Computed values

With HSEsol, we obtain for rock-salt lanthanum monosulfide a mean atomic volume of 24.5 A^3/atom. Measurements on it find a volume of 24.24 Å³/atom (diffraction). Calculations on monoclinic Al4 Ga1 In1 Te6 [Cm] with r2SCAN+D4 yield a mean atomic volume of 32.6 A^3/atom. With B1WC, we obtain for rhombohedral Ce1 H1 I1 O1 [R-3m] a calculated bandgap energy of 1.60 eV. With MACE-MPA-0 (machine-learned potential), we obtain for trigonal Al1 As2 In5 Sb4 [P3m1] (+2% biaxial strain parallel to (0001), zero out-of-plane strain) a strain energy per atom of 8.200 meV atom⁻¹ and a ⟨σ∥⟩ (tension positive) of 1.924 GPa. Calculations on monoclinic P1 S2 [C2] with MACE-MPA-0+D3(BJ) (machine-learned potential) (remark: without LO-TO splitting) yield a highest-frequency Γ mode without LO–TO splitting of 452 cm⁻¹. With vdW-DF3-opt1, we obtain for rhombohedral Ag2 Cl6 Hf1 [R-3] an enthalpy of formation of -1.39 eV atom⁻¹. With r2SCAN0, we obtain for rhombohedral As3 Sc1 Se6 [R3m] (at the lattice parameters of ScSb3Se6) a calculated bandgap energy of 1.40 eV. Calculations on monoclinic Ga2 S4 Te1 [C2/m] with DFT (LDA) yield a calculated Eg (direct) of 1.158 eV. With PET-OMAD-S (machine-learned potential), we obtain for tetragonal Mg2 Pd1 Si2 [P4/mbm] an enthalpy of formation of -0.42 eV atom⁻¹. With DFT-PBEsol, we obtain for tetragonal Cu1 In1 Sn1 [P42/mmc] a mean atomic volume of 21.0 A^3/atom. Calculations on monoclinic Co1 Ir1 Nb10 [C2/m] with rMS-RPBEl yield a mean atomic volume of 16.8 A^3/atom. Calculations on tetragonal Fe1 Pd1 Pt2 [P4/mmm] with DFT-PBEsol yield a mean atomic volume of 14.2 A^3/atom. Calculations on trigonal Al5 As5 Ga1 Sb1 [P3m1] with DFT-PBEsol yield a C33 of 142.3 GPa, a C44 of 29.13 GPa, a Poisson's ratio (Hill) of 0.271, a Vickers hardness (empirical model) of 5.501 GPa, a polycrystalline longitudinal sound velocity of 5.335 km/s and an aggregate shear-wave velocity VS of 2.990 km/s. Calculations on orthorhombic Hf1 N1 Y2 [Immm] with DFT-r2SCAN yield an electronic density of states near the Fermi level (within about 0.2 eV) of 0.667 states/eV per atom and an average band velocity magnitude at EF of 2.986 10⁵ m/s. Calculations on InGa2PAs2 [Cm] with PET-OMat-S (machine-learned potential) yield a G_Hill of 34.39 GPa, an aggregate Young's modulus Y (VRH) of 86.43 GPa, a Poisson's ratio (Hill) of 0.257, a Vickers hardness (empirical model) of 5.192 GPa, a polycrystalline longitudinal sound velocity of 4.630 km/s and an aggregate shear-wave velocity VS of 2.649 km/s. With EAM (force field), we obtain for tetragonal Pt1 Ta1 [P4/nmm] (remark: doubtful: it relaxed to a cell whose proportions differ from the given one's by over 8%) a K0 of 191 GPa. With TM, we obtain for orthorhombic Pd3 Ta2 Zn6 Zr1 [Imm2] an electronic density of states near the Fermi level (within about 0.4 eV) of 0.321 states/eV per atom. Calculations on cubic Na2 Rh1 [Fm-3m] with DFT-PBEsol (remark: doubtful; without LO-TO splitting) yield a highest-frequency Γ mode without LO–TO splitting of 166 cm⁻¹. Calculations on hexagonal Cu1 Eu2 P2 Pd1 [P-6m2] with MACE-MPA-0 (machine-learned potential) yield a C44 of 32.81 GPa, a Poisson's ratio (Hill) of 0.285, a polycrystalline longitudinal sound velocity of 4.082 km/s, an aggregate shear-wave velocity VS of 2.239 km/s and an elastic Debye temperature θD of 272.2 K. With evGW0@r2SCAN, we obtain for hexagonal silver cyanide [P6mm] a calculated Eg (direct) of 3.818 eV. Calculations on wolframite-type nickel molybdate [P2/c] with DFT-r2SCAN (remark: not the ground state) yield a magnetic moment per atom of 0.33 Bohr magnetons per atom. With vdW-DF2, we obtain for monoclinic C2 Cl1 F1 La2 N4 [Pm] an enthalpy of formation of -1.71 eV atom⁻¹. Calculations on tetragonal ordered Cd0.5Zn0.5Se [P-4m2] (+2% biaxial strain parallel to (001), zero out-of-plane strain) with Stillinger-Weber (force field) yield a strain energy per atom of 8.680 meV atom⁻¹ and a ⟨σ∥⟩ (tension positive) of 2.673 GPa. With DFT-r2SCAN, we obtain for La2Cu2GeAl [P-6m2] a theoretical density of 6.106 g cm⁻³, an average nearest-neighbor distance of 2.728 angstrom, a cell parameter a of 4.297 angstrom, a unit-cell parameter c of 8.581 angstrom and an average of the 3 shortest interatomic distances from the Al site of 2.481 angstrom. With DFT-r2SCAN, we obtain for tetragonal Au1 Nb1 Ta2 [P4/mmm] a calculated bandgap energy of 0.00 eV. With DFT (LDA), we obtain for Zn2Cd3S3Se2 [R3m] an enthalpy of formation of -0.62 eV atom⁻¹. With DFT (LDA), we obtain for tetragonal Cs2 F5 O1 Sb1 [I4mm] (remark: doubtful: it includes the strain energy of another functional's geometry) an enthalpy of formation of -2.66 eV atom⁻¹. With RPA@r2SCAN, we obtain for cubic Au1 In1 Mg1 [F-43m] an enthalpy of formation of -0.38 eV atom⁻¹. Calculations on LiSr2CuO4 [P4/mmm] (on the lattice of LiSr2AgO4) with HSE03+SOC (remark: without LO-TO splitting) yield a highest-frequency Γ mode without LO–TO splitting of 560 cm⁻¹. With r2SCAN+rVV10, we obtain for 3R graphite (carbon) (P = 1.5 GPa) a mean atomic volume of 8.4 A^3/atom. As measured, C (R-3m) at ambient pressure has a volume of 8.74 Å³/atom (diffraction). With TM, we obtain for rhombohedral Cd1 In2 O6 Si1 [R-3] a mean atomic volume of 11.5 A^3/atom. With DFT-PBEsol, we obtain for orthorhombic ordered Co2Ga0.5Al0.5Sn [Pmmm] an enthalpy of formation of -0.15 eV atom⁻¹.